| Compound | Symmetry | System | Method | Remark | Result | experimental value |
|---|---|---|---|---|---|---|
| Sn3S2Te4 | P3m1 | - | MACE-MPA-0 (machine-learned potential) | doubtful: it includes the strain energy of another functional's geometry | E_f -0.17 eV/atom | - |
| tetragonal AlB4N5 | No. 82 | -1.5% [001] uniaxial strain | PBEsol | - | calculated band gap E_g 3.79 eV | - |
| rhombohedral SnHg4Se5 | No. 166 | - | HSE06 | - | calculated band gap E_g 0.00 eV | - |
| Gd3SbO3 | C2/m | at 5 GPa | r2SCAN | not the ground state | maximum atom-resolved spin moment 6.911 μ_B | - |
| monoclinic Sn4AgMgBa4 | No. 8 | - | r2SCAN | - | calculated band gap E_g 0.00 eV | - |
| tetragonal Bi2LaO4Cl | No. 123 | +0.5% (001) biaxial strain | PBEsol | - | hole effective mass (harmonic mean over directions) 1.026 m₀; median ħω of optical transitions 5.969 eV; E_strain 0.464 meV per atom; avg. in-plane stress (+ = tension) 1.065 GPa | - |
| tetragonal Ti2FeGe2 | No. 127 | - | LDA | - | density of states within about 0.2 eV of the Fermi energy 0.702 states/eV per atom; degree of spin polarisation around E_F -8.54 %; maximum atom-resolved spin moment 1.006 μ_B; MAE (positive for easy axis) -0.009 meV per atom; magnetocrystalline anisotropy energy density (positive for an easy axis) -0.101 MJ/m³; M_orb for the most magnetic atomic species 0.031 μ_B | - |
| trigonal Al3Cu2 | No. 164 | +2.4% [1-100] uniaxial strain | vdW-DF-cx | - | mean atomic volume 15.0 Å³ per atom | - |
| tetragonal AgCs2Br7 | No. 139 | - | HSE06 | - | calculated minimum vertical band gap 1.371 eV | - |
| D023 Pd3Mn | No. 139 | -2% (100) biaxial strain | CHGNet 0.3.0 (machine-learned potential) | - | mean atomic volume 15.1 Å³ per atom | unstrained Pd3Mn (I4/mmm): volume 14.83 Å³/atom (diffraction) |
| triclinic Ta2As2SO | No. 2 | - | MACE-MPA-0 (machine-learned potential) | doubtful: it relaxed to a cell whose proportions differ from the given one's by over 8% | lowest optical phonon frequency at Γ (imaginary shown as negative) 47.63 cm⁻¹ | - |
| tetragonal Ag2Rh4HfSi | No. 123 | - | PBEsol | doubtful | elastic stiffness constant C33 240.3 GPa | - |